DFT results

Within r²SCAN, Co4Ni3Pd [Amm2] is found to have a largest atomic moment of 2.10 μB, a magnetisation of 1.34 T, a size of the spin polarisation at Fermi level of 52 % and a lead of parallel spins over the best other order of 95 meV per magnetic atom.
MnO6Y3 [P2_1/c] was studied in r²SCAN+U, where its largest atomic moment equals 3.37 μB, its magnetisation equals 0.00 T and its lead of parallel spins over the best other order equals -1 meV per magnetic atom.
Al3CrO6 [R3] was studied in r²SCAN+U, where its largest atomic moment equals 2.42 μB, its magnetisation equals 0.00 T and its lead of parallel spins over the best other order equals -2 meV per magnetic atom.
CaMn2GeN4 [P3121] was studied in r²SCAN, where its largest atomic moment equals 3.06 μB, its magnetisation equals 0.00 T, its size of the spin polarisation at Fermi level equals 0.00 % and its lead of parallel spins over the best other order equals -37 meV per magnetic atom.
FeO6RhS [Pm] was studied in r²SCAN+U+rVV10 (remark: the magnetic order is undecided), where its largest atomic moment equals 3.83 μB, its magnetisation equals 0.01 T, its size of the spin polarisation at Fermi level equals 2 % and its lead of parallel spins over the best other order equals -22 meV per magnetic atom.
NdFeTe3 [P4/nmm] was studied in r²SCAN+rVV10 (remark: 4f moments left out), where its largest atomic moment equals 3.18 μB, its magnetisation equals 0.00 T, its size of the spin polarisation at Fermi level equals 0.00 % and its lead of parallel spins over the best other order equals -272 meV per magnetic atom.
Within r²SCAN+rVV10, AsCrMg [P4/nmm] is found to have a largest atomic moment of 3.36 μB, a magnetisation of 0.00 T, a size of the spin polarisation at Fermi level of 0.00 % and a lead of parallel spins over the best other order of -429 meV per magnetic atom.
MnMoO4 (manganese(II) molybdate) [Pnma] was studied in HSE06, where its largest atomic moment equals 4.18 μB, its magnetisation equals 0.00 T and its lead of parallel spins over the best other order equals -11 meV per magnetic atom.
Within r²SCAN, Mg2VO4 [Cm] (remark: the magnetic order is undecided) is found to have a largest atomic moment of 0.78 μB, a magnetisation of 0.16 T and a lead of parallel spins over the best other order of 0.0 meV per magnetic atom.
LiCrO2 [P-3m1] was studied in r²SCAN+U, where its largest atomic moment equals 2.39 μB, its magnetisation equals 0.00 T and its lead of parallel spins over the best other order equals -82.2 meV per magnetic atom. Experiment gives LiCrO2 (R-3m) an ordered moment of 2.68 μB (for Cr, give or take 0.13).
Ni2VW [P2_1/m] was studied in r²SCAN, where its largest atomic moment equals 0.78 μB, its magnetisation equals 0.03 T, its size of the spin polarisation at Fermi level equals 0.00 % and its lead of parallel spins over the best other order equals -10 meV per magnetic atom.
Al2AuS5Ti [Pm] was studied in r²SCAN+rVV10, where its largest atomic moment equals 0.76 μB, its magnetisation equals 0.00 T, its size of the spin polarisation at Fermi level equals 0.00 % and its lead of parallel spins over the best other order equals -7 meV per magnetic atom.
Within r²SCAN+U, AlB3MnO7 [Cmme] is found to have a largest atomic moment of 4.50 μB, a magnetisation of 0.00 T and a lead of parallel spins over the best other order of -2 meV per magnetic atom.
Within r²SCAN+U, Cr2LaNaO4 [P4/mmm] is found to have a largest atomic moment of 2.81 μB, a magnetisation of 0.00 T and a lead of parallel spins over the best other order of -254 meV per magnetic atom.
TiP3N6 [C2/c] was studied in r²SCAN+rVV10 (remark: the magnetic order is undecided), where its largest atomic moment equals 0.65 μB, its magnetisation equals 0.10 T and its lead of parallel spins over the best other order equals 1 meV per magnetic atom.
Within r²SCAN+U, CrAsO4 (chromic arsenate) [I4_1md] is found to have a largest atomic moment of 2.36 μB and a lead of parallel spins over the best other order of -13 meV per magnetic atom.